First-principles data

| Compound | System | Theory | Mean lattice thermal conductivity at 300 K by the Boltzmann equation in HSE06 [W/(m K)] | Lattice thermal conductivity in its worst direction at 300 K by the Boltzmann equation in HSE06 [W/(m K)] | Ratio of the best direction's lattice thermal conductivity to the worst's at 300 K by the Boltzmann equation in HSE06 | Mean width of the phonons, as a share of their frequency, at 300 K by the Boltzmann equation in HSE06 [%] | Share of the lattice thermal conductivity that is tunnelling between modes at 300 K by the Boltzmann equation in HSE06 [%] | Mean lattice thermal conductivity in grains of 50 nm at 300 K by the Boltzmann equation in HSE06 [W/(m K)] | expt. |
|---|---|---|---|---|---|---|---|---|---|
| Heusler Fe2VAl | temperature: 300, grain: 50 | Boltzmann equation in the hybrid HSE06 | 104.89 | 104.89 | 1.00 | 0.10 | 0.00 | 38.82 | thermal conductivity 26 W/(m K) (polycrystal, 300 K, less the electrons' part, laser flash and 3-omega) |